compound; symmetry; case; measured; functional; formation energy [eV per atom]
Sc3S4; C2/m; -; -; r2SCAN+rVV10; -2.19
Ti2GaSi3; C2; -; -; r2SCAN meta-GGA; -0.44
Sc3Sb2As; Immm; -; -; r2SCAN meta-GGA; -1.25
Mg3Zr5; Amm2; -; -; r2SCAN meta-GGA; 0.10
TiTa3; Fm-3m; -; -; r2SCAN meta-GGA; 0.06
Ba4Ga4SnSe12; P-42_1c; -; -; r2SCAN+rVV10; -1.40
Sc5Se4; I4/m; -; -; r2SCAN meta-GGA; -1.51
PdGa; P2_13; non-spin-polarized; PdGa (P213): formation enthalpy -143 kJ/mol (give or take 0.024, by high-temperature direct synthesis calorimetry); r2SCAN meta-GGA; -0.66